DFT results

crystal & space group & system & theory & remark & result & observed \\
\hline
FeCu2 & P2_1/m & +3% [100]/[010] shear strain & PBEsol+DMFT & not the ground state & calculated band gap 0.00 eV & - \\
ScGa6As7 & R3m & - & PET-OMat-S+D3(BJ) (machine-learned potential) & without LO-TO splitting & highest zone-center phonon frequency 300 cm-1 & - \\
SrZrTeO6 & P312 & - & HSE06+BSE & - & binding energy of the lowest direct exciton 0.770 eV; reflectance at 589 nm 10.89 %; refractive index at 589 nm 1.985 & - \\
Rh5Co & P-3m1 & - & vdW-DF-cx & - & net magnetic moment 0.31 μB/atom & - \\
Ba3NiRu2Ir3As6 & F222 & (100)-plane biaxial strain: +1.2% & SOGGA & - & calculated band gap 0.00 eV & - \\
Ag2SiO3 & P212121 & -0.8% uniaxial strain along [010] & DFT-PBEsol & - & mean electron effective mass 0.58 m_e & - \\
HfZn & P4/nmm & - & DFT (LDA) & doubtful: it includes the strain energy of another functional's geometry & formation energy -0.16 eV/atom & - \\
VCrMnGe & F-43m & uniaxial ε_[110] = -3.6%, ε⊥ = 0 & PET-OMat-S (machine-learned potential) & - & energy relative to the unstrained cell 16.55 meV/atom; uniaxial stress, positive in tension -12.10 GPa & - \\
Cs3FeO4 & I4/mmm & - & DFT-r2SCAN & - & formation energy -1.39 eV/atom & - \\
MgMoN2 & R-3m & - & DFT-PBEsol & - & elastic constant C13 150.7 GPa; elastic constant C33 429.7 GPa; elastic constant C44 147.7 GPa; Poisson's ratio (Hill average) 0.240; longitudinal speed of sound in a polycrystal 8.421 km/s; transverse speed of sound in a polycrystal 4.923 km/s & - \\
TiNiC2 & P4/nmm & - & DFT-PBEsol & - & volume 9.1 Å³/atom & - \\
Ir8Pt & I4/mmm & - & PET-OMat-S (machine-learned potential) & - & shear modulus (Hill average) 188.1 GPa; Young's modulus (Hill average) 472.4 GPa; elastic constant C11 584.5 GPa; elastic constant C12 162.1 GPa; elastic constant C13 219.4 GPa; elastic constant C33 529.5 GPa & - \\
Nb6MoRh & Pmmm & - & AM05 & doubtful: the k-mesh, or the interpolation on it, may be too coarse & density of states within about 0.2 eV of the Fermi level 0.631 states/eV per atom & - \\
Mo3VSe3Te5 & P3m1 & at 6 GPa & DFT-HSE06 & - & density of states within about 0.4 eV of the Fermi level 0.051 states/eV per atom; spin polarisation near the Fermi level 31.11 %; largest spin moment on one atom 1.302 μB & - \\
Ti3MoCoAl5 & P4mm & - & PET-OMat-S (machine-learned potential) & - & formation energy -0.37 eV/atom & - \\
Cd2Zn2Se3Te & C2 & -0.5% biaxial strain in the (001) plane & Stillinger-Weber (force field) & - & volume 26.4 Å³/atom & - \\
Ba2Ag4Sn3P & P-4m2 & +4.5% [110]/[001] shear strain & WC & - & density of states within about 0.2 eV of the Fermi level 0.442 states/eV per atom & - \\
SnSe2 (stannic selenide) & R-3m & +1% [11-20] uniaxial strain & HSE06+D3 & - & calculated band gap 1.10 eV & unstrained SnSe2 (CdI2 type (C6), P-3m1): band gap = 1.0 eV (indirect) \\
Y2Pt3Pd3 & Pmmm & (001)-plane biaxial strain: +2% & DFT-PBEsol & - & density of states within about 0.2 eV of the Fermi level 0.730 states/eV per atom; energy relative to the unstrained cell 7.219 meV/atom; mean in-plane stress, positive in tension 3.494 GPa & - \\
SnSi5 & P2/c & - & GFN1-xTB (tight binding) & - & volume 23.3 Å³/atom & - \\
Li3NbS2Se2 & Cc & Cc order with 67% unlike pairs & rSCAN & doubtful: it includes the strain energy of another functional's geometry & energy relative to the Cmm2 order 0.984 meV/atom & - \\
Pb2SnSiP4 & I-4 & - & DFT-r2SCAN & doubtful: the gap is so narrow that the bands may be inverted & hole mass (harmonic mean over directions) 0.486 m_e & - \\
In3Al4As6Sb & Imm2 & - & r2SCAN+rVV10 & doubtful: it includes the strain energy of another functional's geometry & formation energy -0.43 eV/atom & - \\
FeB (iron monoboride) & Pnma & - & SevenNet-0 (machine-learned potential) & - & volume 8.0 Å³/atom & volume = 8.23 Å³/atom (300 K, diffraction) \\
Ni2AlB2 & Cmmm & - & RPA@PBEsol & doubtful: it includes the strain energy of another functional's geometry & formation energy -0.17 eV/atom & - \\
SnSi6C7 & Imm2 & - & PET-OMat-S (machine-learned potential) & without LO-TO splitting & highest zone-center phonon frequency 885 cm-1 & - \\
Ba2TlNbO6 & R-3 & - & DFT (LDA) & - & elastic constant C11 -120.7 GPa; elastic constant C12 484.6 GPa; elastic constant C13 106.9 GPa; elastic constant C33 221.4 GPa; elastic constant C44 -159.2 GPa & - \\
Hf3TiO8 & I-42m & - & DFT-r2SCAN & doubtful: the cell is unstable against strain in DFT & elastic constant C11 412.4 GPa; elastic constant C12 195.1 GPa; elastic constant C13 101.0 GPa; elastic constant C33 329.1 GPa; elastic constant C44 7.00 GPa & - \\
Rb2AgBiBr6 & Fm-3m & -1% [111] uniaxial strain & DFT-PBEsol & - & energy relative to the unstrained cell 0.201 meV/atom; uniaxial stress, positive in tension -0.166 GPa & - \\
Cu5Zn2Al & I4/mmm & - & MACE-MPA-0 (machine-learned potential) & - & lowest optical phonon at the zone centre (negative if imaginary) 116.2 cm⁻¹ & - \\
L12-ordered CrPt3 & - & (110)-plane biaxial strain: +3% & DFT-PBEsol & - & density 17.69 g/cm³; mean distance to the nearest neighbour 2.675 Å; shortest distance from Pt to its first shell of neighbours 2.675 Å; longest distance from Pt to its first shell of neighbours 2.811 Å; strain normal to the (110) plane -1.976 % & - \\
Zr3Si2GeN8 & Cm & at 10 GPa & SCAN+rVV10 & - & calculated band gap 0.83 eV & - \\